Computed values

Task: estimate the HSE06 hybrid DFT result for CsPbBiBr6 in P312 (on the lattice of CsPbBiCl6).
Answer: calculated minimum direct energy gap 3.828 eV

Task: estimate the r2SCAN meta-GGA result for β-HfMo2O8 in C2/c (+2% biaxial strain in the (001) plane, other dimensions held).
Answer: strain energy per atom 8.218 meV per atom and direction-averaged in-plane stress σip (positive for tension) 4.858 GPa

Task: estimate the r2SCAN meta-GGA result for MgZn3O4 in Cmmm (-2.4% uniaxial strain along [100]).
Answer: calculated minimum direct energy gap 2.041 eV
Measurements on Mg0.25Zn0.75O (alloy, wurtzite, P63mc) find a band gap of 3.8 eV (film, 300 K, optical absorption).

Task: estimate the PET-MAD-S 1.6 (machine-learned potential) result for Cd2Hg3Zn3S8 in P3m1.
Answer: ΔEf -0.64 eV/atom

Q: What does DFT-LDA give for GaHg2CuTe2S2 in No. 5?
A: The cell volume per atom is 25.2 Å3/atom.

Task: estimate the optPBE-vdW result for ZrNbW2N2 in Amm2.
Answer: electronic DOS in a window of about ±0.2 eV centered on the Fermi energy 0.634 states/eV per atom

Task: estimate the AM05 result for Al2Ga3N2As3 in No. 160.
Answer: electronic DOS in a window of about ±0.2 eV centered on the Fermi energy 0.100 states/eV per atom

Task: estimate the HSE06 hybrid DFT result for Cu3Pt in Pm-3m.
Answer: cell volume per atom 12.8 Å3/atom

Q: What does HSE06 hybrid DFT give for Zr2Rh6B in Fm-3m?
A: The lowest ω_opt(Γ) (< 0 if imaginary) is 123.0 1/cm.

Q: What does r2SCAN meta-GGA give for La2Ge2Se in R-3m (at 4 GPa)?
A: The dilatation ΔV/V is -5.271 %.

Task: estimate the HSE12s+SOC result for Zr2LaCaO6 in No. 155.
Answer: electronic DOS in a window of about ±0.2 eV centered on the Fermi energy 0.309 states/eV per atom

Task: estimate the PET-MAD-S 1.6 (machine-learned potential) result for GaYN2 in No. 115.
Answer: single-crystal elastic constant C44 48.20 GPa, polycrystalline Poisson's ratio ν (Hill average) 0.361, longitudinal sound velocity vl (polycrystalline) 6.083 km s⁻¹, isotropic aggregate VS 2.835 km s⁻¹ and Debye temperature derived from elastic moduli 389.2 K

Q: What does SCAN give for bismuth oxyselenide in No. 139 ([100], [001] shear strain component = +1.2%)?
A: The strain energy per atom is 0.074 meV per atom and the shear stress σs is 0.124 GPa.

Task: estimate the DFT-LDA result for Cu2NiMo in No. 99.
Answer: Debye temperature derived from elastic moduli 451.1 K

Q: What does HSE06 hybrid DFT give for ZrSrSi2O7 in No. 5?
A: The calculated minimum direct energy gap is 6.578 eV.

Task: estimate the DFT (PBEsol) result for PbZr2Ba3O9 in No. 164 (biaxial ε∥ = -2.25%, (0001) plane).
Answer: static εr 49.8

Task: estimate the DFT-LDA result for OsYNaH6 in No. 216 (under 8 GPa).
Answer: cell volume per atom 8.4 Å3/atom

Q: What does EAM (force field) give for Co4PtNi in P6/mmm?
A: The cell volume per atom is 11.5 Å3/atom.

Task: estimate the DFT (PBEsol) result for Be2KBO3F2 in No. 155 (biaxial ε∥ = -2.25%, (10-10) plane) (remark: without LO-TO splitting).
Answer: maximum zone-center phonon frequency (no LO-TO splitting) 1328 1/cm

Task: estimate the DFT-LDA result for SnGeSi in Imm2.
Answer: electronic DOS in a window of about ±0.2 eV centered on the Fermi energy 0.466 states/eV per atom and average band velocity magnitude at EF 10.23 10⁵ m/s

Q: What does LAK give for Ti2Mo2GeSi in P4mm (remark: doubtful: it includes the strain energy of another functional's geometry)?
A: The ΔEf is -0.41 eV/atom.

Q: What does PET-OMat-S (machine-learned potential) give for GaBNSb in P3m1 (+2.4% biaxial strain in the (0001) plane)?
A: The cell volume per atom is 16.3 Å3/atom.

Task: estimate the GFN1-xTB (tight binding) result for chalcopyrite Ga0.5Al0.5P.
Answer: energy per atom referenced to the P-4m2 structure -3.99 meV per atom

Q: What does SevenNet-l3i5 (machine-learned potential) give for InAsO2 in No. 166?
A: The ΔEf is -1.04 eV/atom.